Within PBEsol, CuAu<sub>3</sub> (space group P4/mmm, no. 123) is found to have a cell volume per atom of 15.6 A^3/atom. When CuAu3 (Pm-3m) is measured, the volume is 15.76 Å³/atom (diffraction).
Within OFR2, ZnInScSe<sub>3</sub> (space group Cmcm, no. 63) (+2% equibiaxial strain in (010)) is found to have a calculated minimum direct band gap of 1.300 eV.
AgMnInS3 (space group P1) was studied in PBEsol (remark: doubtful), where its hole effective mass (harmonic mean over directions) equals 0.571 m_0.
FeNi2CuN (space group P4/mmm) was studied in r2SCAN+rVV10, where its net magnetization equals 0.65 μB/atom.